First-principles data

NiRh$_5$ (P4/mmm), under uniaxial strain of +1% in the [001] direction by HSE06 => lowest optical phonon at the zone centre (negative if imaginary) 95.73 cm⁻¹
elpasolite F$_6$InNaRb$_2$ by HSE06 => lattice constant a 8.749 Å, density 4.192 g/cm³, mean distance to the nearest neighbour 2.303 Å, mean distance from Rb to its 12 nearest neighbours 3.095 Å [experiment: a = 8.674 Å (cubic elpasolite)]
Al$_2$S$_4$Sr (I422) by HSE06 (remark: doubtful: it includes the strain energy of another functional's geometry) => formation energy -1.6 eV/atom
ordered Ba$_{0.5}$Sr$_{0.5}$Zn$_2$O$_3$ (C2/m) by r²SCAN+D3(BJ) (remark: doubtful: it includes the strain energy of another functional's geometry) => formation energy -2.1 eV/atom
delafossite AgAlO$_2$ (R$\bar{3}$m), (0001)-plane biaxial strain: -1.6% by rVV10 => energy relative to the unstrained cell 7.133 meV/atom, mean in-plane stress, positive in tension -6.082 GPa
ordered Sc$_{0.5}$In$_{0.5}$N (I4$_1$/amd), (001)-plane biaxial strain: +1.5% by rev-vdW-DF2 => volume 12 Å³/atom
WZ AlAs, under uniaxial strain of -2.4% in the [0001] direction by HSE06 => calculated smallest direct gap 2.271 eV [experiment: unstrained AlAs (zincblende, F-43m): smallest direct gap 3.03 eV (300 K, excitonic gap, photoluminescence)]
ordered Mg$_{0.25}$Cd$_{0.5}$Zn$_{0.25}$Se (R3m) by LDA => electron effective mass 0.07 m_e
IrPt (Pmma), at the lattice parameters of CoPt by HSEsol (remark: doubtful) => mean Fermi velocity 4.259 10⁵ m/s
AuCuSc$_{10}$ (I4/mmm) by PBEsol (remark: doubtful: two programs disagree under PBEsol) => density of states within about 0.4 eV of the Fermi level 1.569 states/eV per atom, largest spin moment on one atom 0.270 μB
In4Al2AsSb5 (P3m1), +2% biaxial strain in the (0001) plane, other dimensions held by r2SCAN => mean distance to the nearest neighbour 2.738 Å, shortest distance from As to its first shell of neighbours 2.661 Å, longest distance from As to its first shell of neighbours 2.758 Å
ZrSiC2 (R3m) by SCAN+rVV10 => hole mass (harmonic mean over directions) 0.812 m_e
AgAsMgO$_4$ (Cmcm) by PBEsol => volume 12 Å³/atom
OsGaOCl4 (C2/m) by r²SCAN+rVV10 (remark: without LO-TO splitting) => highest zone-center phonon 858 cm-1
MnP-type GePt by rev-vdW-DF2 (remark: doubtful: it includes the strain energy of another functional's geometry) => formation energy -0.4 eV/atom [experiment: formation enthalpy -90.79 kJ/mol (direct synthesis calorimetry)]
N$_3$Zr$_4$ (I4/mmm) by MS2 (remark: doubtful: it includes the strain energy of another functional's geometry) => formation energy -1.6 eV/atom
Nb$_2$Ti (I4/mmm) by PBEsol => resistivity times mean free path, ρλ (in the basal plane) 4.307 10⁻¹⁶ Ω m², resistivity times mean free path, ρλ (along c) 6.934 10⁻¹⁶ Ω m²
Cs$_2$NaSeTaTe$_3$ (Cm) by PBEsol => longitudinal speed of sound in a polycrystal 2.022 km/s, transverse speed of sound in a polycrystal 1.033 km/s, elastic Debye temperature 101.9 K
MoNa$_2$O$_2$Se$_2$ (C2/c) by HISS (remark: doubtful: it relaxed to a cell whose proportions differ from the given one's by over 8%) => volume 23 Å³/atom
AlB$_4$Re (P6/mmm) by RPA@r²SCAN (remark: doubtful: it includes the strain energy of another functional's geometry) => formation energy 0.1 eV/atom
Hf3TaC2N2 (P4/mmm), on the lattice of Hf3ZrC2N2 by r²SCAN+SOC => calculated band gap 0.0 eV
InGa3Al2Sb6 (Pmm2) by HSE06 => calculated band gap 0.9 eV
BeCu$_2$SnTe$_4$ (I$\bar{4}$2m) by PET-OMat-S (machine-learned potential) => volume 28 Å³/atom
Al$_2$RuZr (F$\bar{4}$3m) by PBEsol+DMFT => largest lasting moment of a d shell in the paramagnet 0.000 μB, largest instantaneous moment of a d shell 1.478 μB
Ga3P2Sb (I-4m2), +0.8% biaxial strain in the (001) plane by r2SCAN (remark: doubtful: the differences between the cells may be largely numerical noise or rounding) => lowest optical phonon at the zone centre (negative if imaginary) 68.12 cm⁻¹
CuSnZr (P6$_3$mc) by r²SCAN-L => formation energy -0.4 eV/atom
Cs2Na2Mg4As3P (I4mm), at 2 GPa by r2SCAN => change in volume -7.424 %
Se$_2$Te$_2$VW (P$\bar{6}$m2) by HSE06 (remark: doubtful: it includes the strain energy of another functional's geometry) => formation energy -0.5 eV/atom
ordered ZnSe$_{0.75}$Te$_{0.25}$ (Cm) by r2SCAN => density 5.375 g/cm³, mean distance to the nearest neighbour 2.479 Å, lattice constant a 15.16 Å, lattice constant b 4.085 Å, lattice constant c 7.059 Å, β of the conventional cell 117.8 °
F$_3$MgTl fluoroperovskite, P = 2 GPa by PBEsol => static dielectric constant 15
Ag$_3$NaSe$_4$Zr (P$\bar{4}$3m) by PBEsol => volume 27 Å³/atom
Kr (P6$_3$/mmc), P = 3 GPa by LDA+SOC => calculated smallest direct gap 6.649 eV [experiment: Kr (Fm-3m) at ambient pressure: band gap 11.59 eV]